First-principles data

Compound	Space group	Case	Method	Remark	Result	measured
U2O2Te	I4/mmm	(101) surface, 3.7 Å film	PBEsol+SOC	-	largest on-site spin moment 2.327 μ_B; magnitude of the largest atomic orbital magnetic moment 2.884 μ_B	-
hexagonal SrAuAs	P-6m2, No. 187	-	DFT-r2SCAN	-	DOS near EF (about ±0.4 eV) 0.116 states/eV per atom	-
Sc4GeS3	I4/mmm	(100) surface, 13.1 Å film	DFT-r2SCAN	-	DOS near EF (about ±0.2 eV) 0.400 states/eV per atom	-
Ag3SiTe4	I-42m	Se substituting for Te, 1 in 16	DFT-r2SCAN	-	DOS near EF (about ±0.4 eV) 0.492 states/eV per atom	-
Y2AuCuSi2	P-6m2	neutral Cu vacancy, 24-atom cell	DFT-PBEsol	-	DOS near EF (about ±0.4 eV) 0.457 states/eV per atom	-
tetragonal TaVSi	P4/nmm, No. 129	-	DFT-PBEsol	-	DOS near EF (about ±0.4 eV) 0.556 states/eV per atom	-
trigonal Cd2ZnSe3	P3m1, No. 156	-	HISS	-	theoretical minimum vertical band gap 1.976 eV	Cd2ZnSe3 (alloy, P63mc): band gap = 1.99 eV (295 K, photoluminescence)
trigonal MgCdSSe	P3m1, No. 156	antimony substitutional on sulfur (Sb_S) (next to 3 Cd and 1 Mg), 1 out of 8	DFT-r2SCAN	doubtful: the moment doesn't fit the electron count, so bands are partly filled on this k-mesh	net spin magnetisation per cell 0.778 μ_B; largest on-site spin moment 0.262 μ_B	-